Calculated properties

WC gives ordered AlAs0.5Sb0.5 in #156 a volume of 26 A^3/atom.

DFT (PBE) predicts that C2SiTa in #156 has a ΔHf of 0.1 eV per atom.

DFT (PBEsol) predicts that CdZnNb2O7 in C2 has a mean first-shell distance at the O site of 2.026 angstrom.

DFT (PBEsol) gives BaSnO3 in R32 (remark: doubtful: it includes the strain energy of another functional's geometry) a ΔHf of -2.1 eV per atom.

DFT (PBEsol) gives ordered Mg0.375Zn0.625O in #6 a hole effective mass mh* harmonically averaged over directions of 0.799 m_e.

DFT (PBEsol) predicts that 4H-Ag in #194 has a volume of 17 A^3/atom. In experiments on it, the volume is 18.04 Å³/atom (diffraction).

HSE06@PBE predicts that ordered Na0.5Li2.5P in #156 ((0001) plane strained biaxially by -2%) has a calculated direct band gap of 2.243 eV.

DFT (r2SCAN) predicts that BaS2 in #15 ((001) plane strained biaxially by +2%) has a calculated band gap Eg of 1.9 eV. Measurements on BaS2 (C2/c) find an optical gap of 2.7 eV (give or take 0.1, taken as an indirect gap, at room temperature, from a Tauc plot of transmittance, on a polycrystalline film).

PBE+D3(BJ) predicts that Se2TaTe2W in #187 has a crystallographic density Dx of 9.640 g/cc, a mean nearest-neighbour distance of 2.668 angstrom, a cell length a of 3.386 angstrom, a cell length c of 13.49 angstrom and a mean distance d_avg of the 6 nearest atoms from the W site of 2.556 angstrom.

PBEsol0 predicts that Li2ClI in P4mm has a calculated direct band gap of 6.380 eV.

DFT (LDA) gives spinel Mg2O4V ([001]–[110] shear strain: +3.6%) a mean nearest-neighbour distance of 1.870 angstrom, a shortest V–neighbor distance in the first coordination shell of 1.794 angstrom and a distance from vanadium to the furthest atom in its first coordination sphere of 1.806 angstrom.

DFT (PBE) gives Al6LuO12Y in #1 (remark: doubtful) a hole effective mass mh* harmonically averaged over directions of 3.548 m_e.

DFT (PBEsol) predicts that Cd3MnTe4 in #25 has an electron band mass of 0.13 m_e.

CHGNet 0.3.0 (machine-learned potential) gives ordered Al0.75In0.25As in #215 a volume of 25 A^3/atom.

DFT (PBEsol) gives AgAsPb in #131 (P = 6 GPa) a relative volume variation of -10.26 %.

DFT (PBE) predicts that CuPdSn2 in #58 (using the AuCuSn2 cell parameters) has an electronic density of states near the Fermi level (within about 0.2 eV) of 0.473 states/eV per atom.